Calculated properties

Compound	Symmetry	Case	experimental value	Functional	Volume [Å³/atom]
MoSi2-type PdTi2	I4/mmm	+1.5% biaxial strain in the (110) plane	unstrained PdTi2 (I4/mmm): volume 16.00 Å³/atom (diffraction)	PBEsol	15.8
GaInLi2Se4	I-4	at 4.5 GPa	-	B3LYP	23.3